DFT results

When the (010) surface of TiNbSi4 [Amm2] (5.3 Å film) is calculated with PBE, the work function Φ is 4.53 eV.

When IrRhO₄ [Cmmm, orthorhombic] is calculated with MACE-MPA-0 (machine-learned potential), the polycrystalline shear modulus in the Voigt-Reuss-Hill approximation is 73.41 GPa, the VRH-averaged elastic modulus E is 198.1 GPa, the max. Γ phonon freq. (computed cell) is 630.7 cm^-1, the polycrystalline Poisson's ratio ν (Hill average) is 0.349, the longitudinal wave velocity of the polycrystalline aggregate is 5.931 km s⁻¹ and the transverse acoustic velocity v_T in polycrystalline form is 2.855 km s⁻¹.

When the CaCd₂P₂(112̄0) surface [P3̄m1, trigonal] (4.3 Å thin film) is calculated with r2SCAN, the electron affinity χ is 3.35 eV.

When the Fe₃Ge(0001) surface [P6₃/mmc, hexagonal] (8.1 Å thin film) is calculated with LDA, the surface energy γ is 2.05 J m⁻².

We ran PBE+D3(BJ) on a neutral Bi vacancy (site 3 of 4) in Bi2SbTe3 [P3m1] (36-atom cell) and found that its average outward breathing displacement of the defect's nearest neighbours is -0.407 Å and its largest atomic shift in the host crystal is 0.423 Å.

We ran PBEsol on the TaC(101̄0) surface [P6₃mc, hexagonal] (5.9 Å thin film) and found that its work function Φ is 4.85 eV. Experiment gives TaC (Fm-3m) a work function of 4.38 eV.

We ran GFN1-xTB (tight binding) on SnGe₄CSi₁₄ [P1, triclinic] and found that its hole conductivity effective mass (directional harmonic mean) is 0.334 m_0 and its energy of mixing ΔE_mix (reference states: Ge₂CSi₇ and SnGe₂Si₇, both in space group P1) is -6.209 meV atom⁻¹.

We ran RPBE on the Li₃InGa(112̄0) surface [R3m, rhombohedral] (6.9 Å thin film) and found that its work function Φ is 3.45 eV.

When neutral interstitial Zn in ordered Mg₀.₅Zn₀.₅Se [P3m1, trigonal] (36-atom simulation cell, with respect to the elemental phases) is calculated with PBEsol, the E_form is 1.87 eV.

We ran MS2 on the MgTe(101̄0) surface [P6₄22, hexagonal] (6.5 Å thin film) (remark: doubtful: it includes the strain energy of another functional's geometry) and found that its surface energy γ is 0.40 J m⁻².

We ran PET-OMat-S+D3(BJ) (machine-learned potential) on a neutral Y vacancy in YScO3 [P-1] (30-atom cell, from the pure elements) and found that its E_form is 12.22 eV.

When substitutional Ga on the Pt site in SnPtS₄ [P3m1, trigonal] (substituted fraction x = 1/4) is calculated with rev-vdW-DF2, the cell length a is 3.629 Å, the unit cell dimension c is 10.89 Å, the average distance from the impurity site to the 6 nearest atoms is 2.492 Å and the change in cell volume per atom is -1.901 %.

When the MnZnTe₂(112̄0) surface [R3m, rhombohedral] (4.3 Å thin film) is calculated with PBEsol (remark: not the ground state), the electron affinity χ is 4.26 eV.

We ran r2SCAN+D3(BJ)-ATM on the neutral Al vacancy (6-fold site) in theta-Al₂O₃ [C2/m, monoclinic] (supercell size: 30 atoms) and found that its cell spin magnetic moment is 3 Bohr magnetons and its largest local magnetic moment (spin contribution) is 0.523 Bohr magnetons.

We ran r2SCAN on ordered In₀.₅Ga₀.₅AlO₃ [R3, rhombohedral] (remark: doubtful: it includes the strain energy of another functional's geometry) and found that its E_form is -2.55 eV/atom.

We ran PBE on MoCr2Si6 [C222] and found that its theoretical lowest direct band-gap energy E_dir is 0.415 eV.

We ran LDA on Co2Si [Pnma] and found that its average DOS within approximately ±0.4 eV of the Fermi level is 0.997 states/eV per atom, its degree of spin polarisation around E_F is -15.35 % and its largest local magnetic moment (spin contribution) is 0.488 Bohr magnetons.

When ZnSe [Fm-3m] is calculated with r2SCAN, the max. Γ phonon freq. (computed cell) is 162.5 cm^-1.

When the BeGeAs₂(112̄0) surface [R3m, rhombohedral] (5.7 Å thin film) is calculated with PBE+rVV10L (remark: doubtful: it includes the strain energy of another functional's geometry), the surface energy γ is 0.88 J m⁻².

We ran rVV10 on the rock-salt TiN(110) surface (9.0 Å thin film) and found that its work function Φ is 3.39 eV. As measured, TiN (Fm-3m) has a work function of 4.6 eV.

When Fe₆Co₅Ni [Cmmm, orthorhombic] is calculated with PET-OMat-S (machine-learned potential), the volume per atom is 11.5 Å³ per atom.

When the In₂CO(112̄0) surface [P3m1, trigonal] (7.4 Å thin film) is calculated with SevenNet-l3i5 (machine-learned potential), the surface energy γ is 0.94 J m⁻².

We ran PW91 on the MgScPtSi(101̄0) surface [P6₃mc, hexagonal] (7.5 Å thin film) and found that its average DOS within approximately ±0.2 eV of the Fermi level is 0.439 states/eV per atom.

When the (11-20) surface of MoP [P-6m2] (6.5 Å film) is calculated with PBEsol (remark: doubtful: it includes the strain energy of another functional's geometry), the surface energy γ is 2.62 J m⁻².